Compound & Symmetry & System & Method & Calculated band gap [eV] & experimental value \\
\hline
GeAlAsSe(110) surface & No. 123 & 8.2 Å slab & rVV10 & 0.00 & - \\
Fe2PBr & No. 99 & - & DFT-LDA & 0.00 & - \\
Al-Cu compound Al2Cu & No. 71 & (110) surface plane, 9.0 Å slab & DFT (PBE) & 0.00 & bulk Al2Cu (Al2Cu type, I4/mcm): band gap = 0 eV (a metal, no gap) \\
yttrium niobate (YNbO4) & No. 13 & (001) surface plane, 7.9 Å slab & DFT (r2SCAN) & 4.02 & bulk YNbO4 (monoclinic fergusonite, C2/c): band gap = 4.56 eV (powder, 300 K, diffuse reflectance) \\
Ge2SSe & No. 26 & - & LAK & 1.50 & Ge2SSe (alloy, Pnma): band gap = 1.38 eV (polarised absorption and photoreflectance) \\
ScInO3 & R3c & - & HSEsol & 4.30 & - \\
gallium(III) arsenide (GaAs) & - & (110) surface plane, 16.0 Å slab & DFT (PBEsol) & 0.83 & bulk GaAs (zincblende, F-43m): band gap = 1.42 eV (298 K) \\
Hf-Zr-Zn compound HfZrZn & No. 107 & (110) surface plane, 4.5 Å slab & DFT (PBE) & 0.00 & - \\